DFT results

Within r2SCAN, tetragonal La2Ni3RhSn4 [P-4m2, No. 115] is found to have a volume of 20.7 Å³ per atom.

Rb2PaNpTe4 [P2/m] was studied in r²SCAN+rVV10, where its volume equals 38.0 Å³ per atom.

Within r2SCAN, hexagonal Ta4Zn3 [P6/mmm, No. 191] is found to have a volume of 15.9 Å³ per atom.

Within r2SCAN, monoclinic Nb2PtSi2 [C2/m, No. 12] is found to have a volume of 15.5 Å³ per atom.

Within r2SCAN, SrAu2Zn3 [P6/mmm] is found to have a volume of 19.4 Å³ per atom.

Within r2SCAN, K14ZnGe16 [Pmn21] is found to have a volume of 32.3 Å³ per atom. Experiment gives it a volume of 31.89 Å³/atom (150 K, diffraction).

Fr3LiIrO4 [C2/c] was studied in r2SCAN, where its volume equals 21.8 Å³ per atom.

Within r2SCAN, Mg4Pd15Te [P4/mmm] is found to have a volume of 15.5 Å³ per atom.

rhombohedral CaSc2Pd4Ga [R-3m, No. 166] was studied in r2SCAN, where its volume equals 18.0 Å³ per atom.

orthorhombic Ba2Pd2Sn [Immm, No. 71] was studied in r2SCAN, where its volume equals 28.1 Å³ per atom.

Within r²SCAN+rVV10, monoclinic Rb2ThBr4F2 [C2/m, No. 12] is found to have a volume of 30.6 Å³ per atom.

LaY2Ir2PtZn3 [Amm2] was studied in r2SCAN, where its volume equals 19.7 Å³ per atom.

Within r²SCAN+U, tetragonal Nd2NiO4 [I4/mmm, No. 139] is found to have a volume of 12.9 Å³ per atom. Experiment gives it a volume of 12.96 Å³/atom (diffraction).

Within r2SCAN, trigonal Y6MgSi2Se14 [P3, No. 143] is found to have a volume of 24.0 Å³ per atom.

Within r2SCAN, hexagonal La3NiAl3Sn2 [P-62m, No. 189] is found to have a volume of 24.6 Å³ per atom.

Within r2SCAN, Sb2O3 [P212121] is found to have a volume of 17.3 Å³ per atom. In experiments on Sb2O3 (Fd-3m), the volume is 17.10 Å³/atom (diffraction).

Within r²SCAN+rVV10, Y5As4Te [Immm] is found to have a volume of 25.3 Å³ per atom.

tetragonal AgCuF3 [I4/mmm, No. 139] was studied in r2SCAN, where its volume equals 12.6 Å³ per atom.

Within r2SCAN, tetragonal Ti2MnPt9 [P4/mmm, No. 123] is found to have a volume of 15.0 Å³ per atom.

tetragonal Ni5InSe [P4/mmm, No. 123] was studied in r2SCAN, where its volume equals 13.0 Å³ per atom.

Within r²SCAN+U, triclinic FeTcF6 [P-1, No. 2] is found to have a volume of 13.1 Å³ per atom.

CuMo6Te6 [C2] was studied in r²SCAN+rVV10, where its volume equals 24.7 Å³ per atom.

monoclinic KC6OF5·2H2O [C2/c, No. 15] was studied in r²SCAN+rVV10, where its volume equals 10.9 Å³ per atom.

Within r²SCAN+rVV10, ZrBr2 [P-1] is found to have a volume of 27.6 Å³ per atom.

orthorhombic C4H4N4O2 [Pccn, No. 56] was studied in r²SCAN+rVV10, where its volume equals 10.0 Å³ per atom.

Within r2SCAN, monoclinic Zn2HfF8 [C2/m, No. 12] is found to have a volume of 12.6 Å³ per atom.

monoclinic Y6Si2BiTe3 [C2/m, No. 12] was studied in r²SCAN+rVV10, where its volume equals 28.2 Å³ per atom.

AgRhCl4 [C2/m] was studied in r²SCAN+rVV10, where its volume equals 21.8 Å³ per atom.

orthorhombic Ba2CaAl [Imm2, No. 44] was studied in r2SCAN, where its volume equals 44.5 Å³ per atom.

Within r²SCAN+rVV10, cubic Ba4SiAs4 [P-43n, No. 218] is found to have a volume of 32.9 Å³ per atom. Measurements on it find a volume of 32.73 Å³/atom (diffraction).

tetragonal Cs2HfI5Cl [I4mm, No. 107] was studied in r²SCAN+rVV10, where its volume equals 41.7 Å³ per atom.

tetragonal HfRhPtIn [I-4m2, No. 119] was studied in r2SCAN, where its volume equals 17.0 Å³ per atom.